{"compound": "tetragonal CsGeFI2", "space_group": "P4/mmm", "method": "DFT-PBEsol", "elastic Debye temperature [K]": 184.6}
{"compound": "ScGa2AlN4", "space_group": "P-42m", "method": "DFT-PBE", "elastic Debye temperature [K]": 585.3}
{"compound": "hexagonal TaB2", "method": "r2SCAN+rVV10", "elastic Debye temperature [K]": 646.1, "measured": "Debye temperature = 452 K (calorimetric, low temperature, acoustic modes only convention, low-temperature heat capacity)"}
{"compound": "hcp Al", "space_group": "P6_3/mmc", "method": "DFT-PBEsol", "elastic Debye temperature [K]": 394.8, "measured": "Al (phase not stated): Debye temperature = 428 K (mostly from low-temperature calorimetry)"}
{"compound": "trigonal indium scandium nitride (In3ScN4)", "space_group": "P3m1", "system": "in the In3AlN4 lattice", "method": "DFT-PBEsol", "elastic Debye temperature [K]": 368.1}
{"compound": "tetragonal Cr-Ga compound Cr2Ga", "space_group": "I4/mmm", "method": "DFT-PBEsol", "elastic Debye temperature [K]": 529.7}
{"compound": "tetragonal zirconium titanium carbide (ZrTiC2)", "space_group": "P4/mmm", "method": "DFT-PBE", "elastic Debye temperature [K]": 773.5}
{"compound": "Pt3Fe", "space_group": "Pm-3m", "system": "on the lattice of Ni3Fe", "method": "DFT-PBE", "elastic Debye temperature [K]": 503.0}
{"compound": "cubic Fe", "space_group": "Fm-3m", "method": "DFT (LDA)", "remark": "doubtful", "elastic Debye temperature [K]": 704.4, "measured": "Fe (α, Im-3m): Debye temperature = 467 K (bulk)"}
{"compound": "B1 InN", "system": "in the HfN lattice", "method": "DFT-PBE", "elastic Debye temperature [K]": 557.0, "measured": "unstrained InN (wurtzite, P63mc): Debye temperature = 660 K (calorimetric, calorimetry)"}
{"compound": "open-framework Si (Si24)", "space_group": "Cmcm", "method": "DFT-PBEsol", "remark": "doubtful", "elastic Debye temperature [K]": 550.7, "measured": "Si (cubic, Fd-3m): Debye temperature = 645 K (single crystal)"}
{"compound": "monoclinic indium gallium antimonide (In2GaSb3)", "space_group": "Cm", "method": "MACE-MPA-0 (machine-learned potential)", "elastic Debye temperature [K]": 197.0}
{"compound": "tetragonal LuBi2O4Cl", "space_group": "P4/mmm", "method": "DFT (r2SCAN)", "elastic Debye temperature [K]": 293.4}
{"compound": "tetragonal Li4AsH", "space_group": "I4_1/a", "method": "DFT-PBEsol", "elastic Debye temperature [K]": 323.0}
{"compound": "In2GaSb2P", "space_group": "Cm", "method": "PET-MAD-S 1.6 (machine-learned potential)", "elastic Debye temperature [K]": 241.5}
{"compound": "monoclinic SnGe8Si", "space_group": "Cm", "method": "DFT-PBEsol", "remark": "doubtful", "elastic Debye temperature [K]": 339.2}
{"compound": "tetragonal Ga3P2Sb", "space_group": "I-4m2", "method": "PBE+D3", "elastic Debye temperature [K]": 337.7}
{"compound": "tetragonal rubidium potassium hydride (RbKH2)", "space_group": "P4/mmm", "method": "DFT-PBE", "elastic Debye temperature [K]": 239.7}
{"compound": "orthorhombic Sn", "space_group": "Immm", "system": "external pressure of 1 GPa", "method": "DFT-PBE", "elastic Debye temperature [K]": 110.1, "measured": "Sn (phase not stated) at ambient pressure: Debye temperature = 195 K (calorimetric, low temperature)"}
{"compound": "rhombohedral Ti-V compound TiV", "space_group": "R-3m", "method": "MEAM (force field)", "elastic Debye temperature [K]": 296.5, "measured": "TiV (alloy, Im-3m): Debye temperature = 262 K (calorimetric, low-temperature specific heat)"}
{"compound": "orthorhombic calcium zinc oxide (CaZn3O4)", "space_group": "Amm2", "method": "DFT-PBE", "elastic Debye temperature [K]": 338.5}
{"compound": "orthorhombic HInO2", "space_group": "Pmn2_1", "method": "DFT-PBE", "elastic Debye temperature [K]": 483.3}
{"compound": "hexagonal zinc telluride (ZnTe)", "space_group": "P6_422", "method": "PET-MAD-S 1.6 (machine-learned potential)", "elastic Debye temperature [K]": 248.7, "measured": "ZnTe (F-43m): Debye temperature = 223 K"}
{"compound": "ZnO", "space_group": "P63mc", "method": "DFT-PBE", "elastic Debye temperature [K]": 397.9, "measured": "ZnO (wurtzite, P63mc): Debye temperature = 416 K (calorimetric, low-temperature limit)"}